As measured, WS2 (P63/mmc) has a smallest direct gap of 2.0 eV (300 K, A exciton transition energy, exciton binding not added). We ran PBE0 on WS2 (tungsten sulfide) in P63/mmc, #194 and found that its calculated smallest direct gap is 3.013 eV. When Hf3Zr4N7 (hafnium zirconium nitride) in C2/m, #12 (biaxial ε∥ = +1%, (100) plane) is calculated with LDA, the volume is 11.6 Å³/atom. When Al2SiO5 in C2/c, #15 is calculated with PBEsol, the shortest distance from Al to another atom is 1.790 Å. We ran HSE06@PBE on a 2D form of WSSe (under an in-plane biaxial strain of +0.8%) and found that its calculated smallest direct gap is 2.069 eV. We ran PET-OMat-S (machine-learned potential) on ordered Na0.5Li0.5WO2 in C2/m, #12 (uniaxially strained by +3% along [010]) and found that its volume is 11.1 Å³/atom. We ran PET-OMat-S (machine-learned potential) on the Zr-Ta compound ZrTa2 in I4/mmm, #139 and found that its formation energy is 0.09 eV/atom. When TaNb4N5 in R-3m (at 4 GPa) is calculated with SevenNet-0 (machine-learned potential), the volume is 10.9 Å³/atom. Experimentally, unstrained InNb2C (MAX phase, P63/mmc) has a = 3.17 Å. Experimentally, unstrained InNb2C (P63/mmc) has a density of 8.3 g/cm³. When InNb2C MAX phase (biaxial ε∥ = -0.75%, (11-20) plane) is calculated with r2SCAN, the lattice constant a is 3.168 Å, the lattice constant c is 14.34 Å, the density is 8.282 g/cm³, the mean distance to the nearest neighbour is 2.388 Å, the shortest distance from In to its first shell of neighbours is 3.019 Å and the longest distance from In to its first shell of neighbours is 3.198 Å. We ran PET-OMat-S (machine-learned potential) on CdSnGe2N4 in Cm, #8 and found that its formation energy is 0.15 eV/atom. Experimentally, Zn2Zr (Fd-3m) has a volume of 16.86 Å³/atom (diffraction). We ran MACE-MPA-0 (machine-learned potential) on C15 Zn2Zr and found that its volume is 16.7 Å³/atom. We ran PBEsol on Ba2F2ClI in P4mm, #99 (uniaxially strained by +0.5% along [110]) and found that its calculated band gap is 4.35 eV. When CdCu2SiSe4 in I-4, #82 is calculated with PET-MAD-S 1.6 (machine-learned potential), the elastic constant C44 is 32.13 GPa.